Simulation summary

formula; symmetry; system; method; remark; volume [Å³/atom]; expt.
Ni2Si; Pnma; +1% uniaxial strain along [010]; HSE06; -; 10.7; unstrained Ni2Si (Pnma): volume = 10.92 Å³/atom (diffraction)
Fe7Sn intermetallic; I4/mmm; uniaxial [001] strain of -1%; PBEsol; -; 12.0; -
CuGeF6; P-3; -; PBEsol; doubtful; 12.6; -
manganese palladium phosphide (MnPdP); Pmmn; ↑↓↑↓ spin order; PBEsol; -; 12.6; -